Calculated properties

[PBEsol, harmonic] HgO (C2/c): minimum PBEsol ω_opt at Γ (< 0 if imaginary) = 58 cm⁻¹, PBEsol maximum zone-center phonon frequency without the nonanalytic term = 580 cm⁻¹, lowest phonon frequency at cell-doubling q-points (PBEsol, negative if imaginary) = 19 cm⁻¹, most negative imaginary-mode wavenumber calculated with the PBEsol functional (0 if none) = 0 cm⁻¹, PBEsol highest phonon frequency ω_max = 656 cm⁻¹, PBEsol mean phonon frequency ⟨ω⟩ = 230 cm⁻¹
[PBEsol, harmonic] tetragonal CsPbClF2 (P4mm, No. 99): minimum PBEsol ω_opt at Γ (< 0 if imaginary) = 60 cm⁻¹, PBEsol maximum zone-center phonon frequency without the nonanalytic term = 149 cm⁻¹, lowest phonon frequency at cell-doubling q-points (PBEsol, negative if imaginary) = 14 cm⁻¹, most negative imaginary-mode wavenumber calculated with the PBEsol functional (0 if none) = 0 cm⁻¹, PBEsol highest phonon frequency ω_max = 377 cm⁻¹, PBEsol mean phonon frequency ⟨ω⟩ = 117 cm⁻¹
[PBEsol, harmonic] tetragonal YRu2Si2 (I4/mmm, No. 139): minimum PBEsol ω_opt at Γ (< 0 if imaginary) = 142 cm⁻¹, PBEsol maximum zone-center phonon frequency without the nonanalytic term = 400 cm⁻¹, lowest phonon frequency at cell-doubling q-points (PBEsol, negative if imaginary) = 89 cm⁻¹, most negative imaginary-mode wavenumber calculated with the PBEsol functional (0 if none) = 0 cm⁻¹, PBEsol highest phonon frequency ω_max = 402 cm⁻¹, PBEsol mean phonon frequency ⟨ω⟩ = 242 cm⁻¹
[PBEsol, harmonic] cubic La7Lu (Fm-3m, No. 225): minimum PBEsol ω_opt at Γ (< 0 if imaginary) = 27 cm⁻¹, PBEsol maximum zone-center phonon frequency without the nonanalytic term = 99 cm⁻¹, lowest phonon frequency at cell-doubling q-points (PBEsol, negative if imaginary) = 36 cm⁻¹, most negative imaginary-mode wavenumber calculated with the PBEsol functional (0 if none) = 0 cm⁻¹, PBEsol highest phonon frequency ω_max = 99 cm⁻¹, PBEsol mean phonon frequency ⟨ω⟩ = 62 cm⁻¹
[PBEsol, harmonic] rhombohedral Ni3PbBiS2 (R-3m, No. 166): minimum PBEsol ω_opt at Γ (< 0 if imaginary) = 56 cm⁻¹, PBEsol maximum zone-center phonon frequency without the nonanalytic term = 380 cm⁻¹, lowest phonon frequency at cell-doubling q-points (PBEsol, negative if imaginary) = 35 cm⁻¹, most negative imaginary-mode wavenumber calculated with the PBEsol functional (0 if none) = 0 cm⁻¹, PBEsol highest phonon frequency ω_max = 383 cm⁻¹, PBEsol mean phonon frequency ⟨ω⟩ = 168 cm⁻¹
[PBEsol, harmonic] TmCuNiMnO6 (R3) (remark: relaxed again to a c axis 9% longer than its try's): minimum PBEsol ω_opt at Γ (< 0 if imaginary) = 105 cm⁻¹, PBEsol maximum zone-center phonon frequency without the nonanalytic term = 655 cm⁻¹, lowest phonon frequency at cell-doubling q-points (PBEsol, negative if imaginary) = 65 cm⁻¹, most negative imaginary-mode wavenumber calculated with the PBEsol functional (0 if none) = 0 cm⁻¹, PBEsol highest phonon frequency ω_max = 680 cm⁻¹, PBEsol mean phonon frequency ⟨ω⟩ = 360 cm⁻¹
[PBEsol, harmonic] monoclinic NaZr2N3 (C2/m, No. 12): minimum PBEsol ω_opt at Γ (< 0 if imaginary) = -119 cm⁻¹, PBEsol maximum zone-center phonon frequency without the nonanalytic term = 630 cm⁻¹, lowest phonon frequency at cell-doubling q-points (PBEsol, negative if imaginary) = -21 cm⁻¹, most negative imaginary-mode wavenumber calculated with the PBEsol functional (0 if none) = -119 cm⁻¹, PBEsol highest phonon frequency ω_max = 643 cm⁻¹
[PBEsol, harmonic] tetragonal GdOsH8 (I4mm, No. 107), element: H: minimum PBEsol ω_opt at Γ (< 0 if imaginary) = 118 cm⁻¹, PBEsol maximum zone-center phonon frequency without the nonanalytic term = 1950 cm⁻¹, lowest phonon frequency at cell-doubling q-points (PBEsol, negative if imaginary) = -28 cm⁻¹, most negative imaginary-mode wavenumber calculated with the PBEsol functional (0 if none) = -28 cm⁻¹, PBEsol highest phonon frequency ω_max = 1952 cm⁻¹
[PBEsol, harmonic] hexagonal ZrRuSb (P63mc, No. 186), element: Sb: minimum PBEsol ω_opt at Γ (< 0 if imaginary) = 97 cm⁻¹, PBEsol maximum zone-center phonon frequency without the nonanalytic term = 213 cm⁻¹, lowest phonon frequency at cell-doubling q-points (PBEsol, negative if imaginary) = 38 cm⁻¹, most negative imaginary-mode wavenumber calculated with the PBEsol functional (0 if none) = 0 cm⁻¹, PBEsol highest phonon frequency ω_max = 224 cm⁻¹, PBEsol mean phonon frequency ⟨ω⟩ = 149 cm⁻¹
[PBEsol, harmonic] tetragonal ScNi2P2 (I4/mmm, No. 139): minimum PBEsol ω_opt at Γ (< 0 if imaginary) = 151 cm⁻¹, PBEsol maximum zone-center phonon frequency without the nonanalytic term = 496 cm⁻¹, lowest phonon frequency at cell-doubling q-points (PBEsol, negative if imaginary) = 95 cm⁻¹, most negative imaginary-mode wavenumber calculated with the PBEsol functional (0 if none) = 0 cm⁻¹, PBEsol highest phonon frequency ω_max = 496 cm⁻¹, PBEsol mean phonon frequency ⟨ω⟩ = 249 cm⁻¹
[PBEsol, harmonic] tetragonal Hf3Ge2 (P4/mbm, No. 127), element: Ge: minimum PBEsol ω_opt at Γ (< 0 if imaginary) = 94 cm⁻¹, PBEsol maximum zone-center phonon frequency without the nonanalytic term = 250 cm⁻¹, lowest phonon frequency at cell-doubling q-points (PBEsol, negative if imaginary) = 56 cm⁻¹, most negative imaginary-mode wavenumber calculated with the PBEsol functional (0 if none) = 0 cm⁻¹, PBEsol highest phonon frequency ω_max = 251 cm⁻¹, PBEsol mean phonon frequency ⟨ω⟩ = 151 cm⁻¹
[PBEsol, harmonic] orthorhombic BaSiN2 (Cmce, No. 64): minimum PBEsol ω_opt at Γ (< 0 if imaginary) = 74 cm⁻¹, PBEsol maximum zone-center phonon frequency without the nonanalytic term = 1060 cm⁻¹, lowest phonon frequency at cell-doubling q-points (PBEsol, negative if imaginary) = 45 cm⁻¹, most negative imaginary-mode wavenumber calculated with the PBEsol functional (0 if none) = 0 cm⁻¹, PBEsol highest phonon frequency ω_max = 1060 cm⁻¹, PBEsol mean phonon frequency ⟨ω⟩ = 416 cm⁻¹
[PBEsol, harmonic] half-Heusler TiNiSn (F-43m), element: Sn: minimum PBEsol ω_opt at Γ (< 0 if imaginary) = 226 cm⁻¹, PBEsol maximum zone-center phonon frequency without the nonanalytic term = 255 cm⁻¹, lowest phonon frequency at cell-doubling q-points (PBEsol, negative if imaginary) = 107 cm⁻¹, most negative imaginary-mode wavenumber calculated with the PBEsol functional (0 if none) = 0 cm⁻¹, PBEsol highest phonon frequency ω_max = 289 cm⁻¹, PBEsol mean phonon frequency ⟨ω⟩ = 198 cm⁻¹; vs expt.: highest zone-centre phonon 255 cm⁻¹ (Raman spectroscopy)
[PBEsol, harmonic] tetragonal LaRu2P2 (I4/mmm, No. 139): minimum PBEsol ω_opt at Γ (< 0 if imaginary) = 99 cm⁻¹, PBEsol maximum zone-center phonon frequency without the nonanalytic term = 387 cm⁻¹, lowest phonon frequency at cell-doubling q-points (PBEsol, negative if imaginary) = 55 cm⁻¹, most negative imaginary-mode wavenumber calculated with the PBEsol functional (0 if none) = 0 cm⁻¹, PBEsol highest phonon frequency ω_max = 392 cm⁻¹, PBEsol mean phonon frequency ⟨ω⟩ = 222 cm⁻¹
[PBEsol, harmonic] LiMo2Al5 (P4/mmm): minimum PBEsol ω_opt at Γ (< 0 if imaginary) = 147 cm⁻¹, PBEsol maximum zone-center phonon frequency without the nonanalytic term = 514 cm⁻¹, lowest phonon frequency at cell-doubling q-points (PBEsol, negative if imaginary) = 93 cm⁻¹, most negative imaginary-mode wavenumber calculated with the PBEsol functional (0 if none) = 0 cm⁻¹, PBEsol highest phonon frequency ω_max = 517 cm⁻¹, PBEsol mean phonon frequency ⟨ω⟩ = 283 cm⁻¹
[PBEsol, harmonic] hexagonal In2Bi (P63/mmc, No. 194): minimum PBEsol ω_opt at Γ (< 0 if imaginary) = -10 cm⁻¹, PBEsol maximum zone-center phonon frequency without the nonanalytic term = 101 cm⁻¹, lowest phonon frequency at cell-doubling q-points (PBEsol, negative if imaginary) = -7 cm⁻¹, most negative imaginary-mode wavenumber calculated with the PBEsol functional (0 if none) = -10 cm⁻¹, PBEsol highest phonon frequency ω_max = 111 cm⁻¹